First-principles data

Calculations on BeNiF6 in P21/c, No. 14 with hybrid DFT (HSE06) yield a computed VBM–CBM gap of 3.45 eV.

With r2SCAN+rVV10, we obtain for beta-LiAsSe2 a computed VBM–CBM gap of 0.79 eV. When it is measured, the band gap is 1.11 eV (powder).